DFT results

- ordered PbHf$_{0.5}$Ti$_{0.5}$O$_3$ (#123), at 6 GPa: WC computed band gap 1.6 eV
- BaSrTi2O6 (I4mm): HSE03 computed band gap 3.0 eV; vs observed: Ba0.5Sr0.5TiO3 (alloy, Pm-3m): optical gap 3.05 eV (film, spin-coated at 5500 rpm on Si(100), annealed 850 C, reflectance Tauc plot)
- TaO$_2$ (#205): DFT-HSE06 computed band gap 0.0 eV; vs observed: TaO2 (P42/mnm): band gap 0.3 eV (film, spectroscopic ellipsometry)
- NiPt$_2$Co (#65): optB86b-vdW (remark: not the ground state) computed band gap 0.0 eV
- MgZnO2 (P3m1), P3m1 order with 50% unlike pairs: HSE06@PBE computed band gap 3.6 eV; vs observed: Mg0.5Zn0.5O (alloy): band gap 4.5 eV (film)
- AuScGe (#131): DFT-PBEsol computed band gap 0.0 eV
- Cu$_2$Se (#224): DFT-HSE06 computed band gap 3.0 eV; vs observed: Cu2Se (phase not stated): band gap 1.4 eV
- defect chalcopyrite Al$_2$ZnSe$_4$: HSE06@PBE computed band gap 3.0 eV; vs observed: band gap 3.68 eV (single crystal, 10 K, direct, from A exciton series limit, E||c, excitonic reflection spectra)
- PtTiSSe$_3$ (#156), lattice parameters set to SnPtSSe$_3$ values: rev-vdW-DF2 computed band gap 0.0 eV
- GeSi2N4 (P21/m): HSE06@PBE computed band gap 5.3 eV
- HfTiO4 (Pnc2), -1.2% biaxial strain in the (001) plane: DFT-PBE computed band gap 3.2 eV; vs observed: HfTiO4 (orthorhombic, Pbcn): optical gap 3.42 eV (nanostructure, nanocrystalline sputtered film, allowed indirect transition, optical transmission)
- cubic TiPbO$_3$ (#221), starting from the Pm-3m structure: GW (G₀W₀@LDA) computed band gap 2.8 eV